When CaAuO2 (C2/m) is calculated with an optimally tuned hybrid with spin-orbit coupling, the calculated band gap is 2.69 eV.

When PrCdPO (R-3m) is calculated with r2SCAN+rVV10 (remark: 4f levels left out), the calculated band gap is 1.50 eV.

When YPt2Sn (P63/mmc) is calculated with DFT-r2SCAN, the calculated band gap is 0.00 eV.

We ran DFT-HSE06 on CrGeO4 (I41md) and found that its calculated band gap is 1.11 eV.

We ran DFT-r2SCAN on CaLaHg6 (P-6m2) and found that its calculated band gap is 0.00 eV.

When β-NaFeO2-type ZnGeN2 is calculated with DFT-HSE06, the calculated band gap is 3.21 eV. Experimentally, ZnGeN2 (Pna21) has a band gap of 3.3 eV (orthorhombic).

When chalcopyrite AgGaSe2 (I-42d) is calculated with r2SCANh, the calculated band gap is 1.46 eV. Measurements on it find a band gap of 1.7 eV (optical absorption edge).

We ran r2SCAN+rVV10 on ZrTe (P-6m2) and found that its calculated band gap is 0.00 eV.

We ran DFT-HSE06 on SrLu2Se4 (Pnma) and found that its calculated band gap is 2.19 eV.

When CaSc9ZrO15(BO3) (P63/m) is calculated with DFT-HSE06, the calculated band gap is 5.50 eV.

We ran DFT-HSE06 on Sc2Zr5O13 (P1) and found that its calculated band gap is 5.51 eV.

We ran DFT-HSE06 on NaZn2GaSe4 (I-42m) and found that its calculated band gap is 2.38 eV.

We ran r2SCANh on perovskite LaInO3 and found that its calculated band gap is 4.33 eV.

When Sr3MgTa2O9 (P-3m1) is calculated with DD-r2SCANH with spin-orbit coupling, the calculated band gap is 5.85 eV.

We ran DFT-HSE06 on Ti8O13 (R-3) and found that its calculated band gap is 0.54 eV.

When BiIn4Te3 (I4/mmm) is calculated with r2SCAN+rVV10, the calculated band gap is 0.00 eV.

When Ca3Ti2O7 (Cmc21) is calculated with GW (G0W0 from r2SCAN), the calculated band gap is 4.46 eV. In experiments on Ca3Ti2O7 (Cmc21), the band gap is 3.94 eV (single crystal, 300 K, optical absorption).

We ran DFT-r2SCAN on AlRuO4 (P21/c) and found that its calculated band gap is 0.53 eV.

We ran r2SCAN+rVV10 on Ag2CdSiSeS3 (Pc) and found that its calculated band gap is 1.65 eV.

We ran DFT-HSE06 on Ba3(AsO4)2 (R-3m) and found that its calculated band gap is 6.33 eV.

When NaInSn2 (P212121) is calculated with r2SCANh, the calculated band gap is 0.71 eV.

We ran DFT-HSE06 on wurtzite MgTe and found that its calculated band gap is 3.38 eV. In the lab, MgTe (P63mc) shows a band gap of 3.49 eV (β, wurtzite, direct).

We ran DFT-HSE06 on calcite-type FeBO3 (R-3c) and found that its calculated band gap is 3.67 eV.

When wadeite-type Rb2TiSi3O9 is calculated with DFT-HSE06, the calculated band gap is 5.10 eV.

When LuBi3O6 (R-3) is calculated with DFT-HSE06, the calculated band gap is 3.61 eV.

We ran DFT-HSE06 on AgMg2GaS4 (Pmn21) and found that its calculated band gap is 3.43 eV.

We ran DFT-HSE06 on delafossite CuCoO2 (R-3m) and found that its calculated band gap is 2.45 eV.

We ran DFT-HSE06 on Mg5Te4S (I-4m2) and found that its calculated band gap is 3.06 eV.

We ran DD-RSH-CAM with spin-orbit coupling on MgZn2S3 (Cmc21) and found that its calculated band gap is 4.64 eV.

We ran DFT-HSE06 on CaAgPO4 (Cmcm) and found that its calculated band gap is 3.79 eV.

We ran DD-RSH-CAM with spin-orbit coupling on MgHgCd2Se4 (I-42m) and found that its calculated band gap is 1.93 eV.

When MgHfO3 (R-3) is calculated with DD-r2SCANH with spin-orbit coupling, the calculated band gap is 8.06 eV.